Simulation summary

1. CoMnB₂ (Pmc2₁, no. 26): DFT (PBEsol) magnetic moment 0.5 Bohr magnetons per atom; vs lab value: Co0.5Mn0.5B (alloy, Pnma): saturation moment per atom = 0.4245 μB (VSM)
2. Cs2TiBr4I2 (Immm): DFT (r2SCAN) calculated minimum direct energy gap 1.424 eV